Y2ScGaN4 (R-3m) / PET-OMat-S (machine-learned potential) / arithmetic mean of the Voigt and Reuss shear moduli: 62.56 GPa / Hill Young's modulus E<sub>H</sub>: 167.0 GPa / second-order elastic constant C<sub>11</sub>: 301.3 GPa / second-order elastic constant C<sub>12</sub>: 125.1 GPa / second-order elastic constant C<sub>13</sub>: 81.46 GPa / second-order elastic constant C<sub>33</sub>: 334.6 GPa
defect chalcopyrite zinc thiogallate (I-4) / BLYP+D3(BJ) / calculated band gap E<sub>g</sub>: 2.6 eV
NbTi<sub>2</sub>ZrN<sub>4</sub> (P4mm) / MACE-MPA-0 (machine-learned potential) (remark: without LO-TO splitting) / highest optical phonon frequency at Γ: 570 cm-1
AlGaSb<sub>2</sub> (P-4m2) / PBEsol / hole effective mass (harmonic mean over directions): 0.092 m₀ / arithmetic mean of the Voigt and Reuss shear moduli: 30.10 GPa / Hill Young's modulus E<sub>H</sub>: 75.95 GPa / second-order elastic constant C<sub>11</sub>: 98.89 GPa / second-order elastic constant C<sub>12</sub>: 21.55 GPa
rock-salt PbSe (Fm-3m), +3.6% uniaxial strain along [001] / PBEsol / atomic volume: 29 A^3/atom; vs experiment: unstrained PbSe (Fm-3m): volume = 28.71 Å³/atom (diffraction)
cristobalite-type BAsO4 (I-4), at 6 GPa / PBEsol / arithmetic mean of the Voigt and Reuss shear moduli: 42.71 GPa / Hill Young's modulus E<sub>H</sub>: 107.4 GPa / second-order elastic constant C<sub>11</sub>: 132.3 GPa / second-order elastic constant C<sub>12</sub>: 6.21 GPa / second-order elastic constant C<sub>13</sub>: 73.67 GPa
Al<sub>4</sub>P<sub>3</sub>Sb (R3m) / PBEsol / B<sub>0</sub>: 74 GPa
vacancy-ordered double perovskite Cs2PtCl6 (Fm-3m) / HSE06@PBE / calculated band gap E<sub>g</sub>: 3.4 eV; vs experiment: optical gap = 2.16 eV (powder)
NaNCO (R3m), at 8 GPa / WC / atomic volume: 12 A^3/atom; vs experiment: NaNCO (R3m) at ambient pressure: volume = 13.93 Å³/atom (diffraction)
AlGa<sub>2</sub>P<sub>2</sub>Sb (I-4m2) / HSE06@PBE / calculated band gap E<sub>g</sub>: 1.2 eV
orthorhombic OsB2 (Pmmn) / r2SCAN / formation energy: -0.2 eV atom⁻¹
delta-Ni<sub>2</sub>Al<sub>3</sub> (P-3m1), at 4 GPa / LDA / mean density of states in a window of roughly ±0.2 eV centred on E<sub>F</sub>: 0.247 states/eV per atom
Cu<sub>2</sub>YLaO<sub>4</sub> (P2/m) / MACE-MPA-0 (machine-learned potential) / formation energy: -2.5 eV atom⁻¹
stishovite (silica), at 2 GPa / BKS (force field) / atomic volume: 8 A^3/atom; vs experiment: SiO2 (P42/mnm) at ambient pressure: volume = 7.76 Å³/atom (diffraction)
rock salt strontium telluride, at 0.5 GPa / PBEsol / B<sub>0</sub>: 38 GPa; vs experiment: SrTe (Fm-3m) at ambient pressure: bulk modulus = 39.5 GPa (powder)
Ti2NbB6 (R-3m) / PET-OMAD-S (machine-learned potential) / arithmetic mean of the Voigt and Reuss shear moduli: 229.0 GPa / Hill Young's modulus E<sub>H</sub>: 516.2 GPa / largest normal-mode wavenumber at the simulation cell's Brillouin-zone center: 881.6 cm-1 / ΔH<sub>mix</sub> relative to TiB<sub>2</sub> (P6/mmm) and NbB<sub>2</sub> (P6/mmm): -15.13 meV/atom / Voigt-Reuss-Hill Poisson ratio ν<sub>VRH</sub>: 0.127 / longitudinal wave velocity of the polycrystalline aggregate: 9.934 km s⁻¹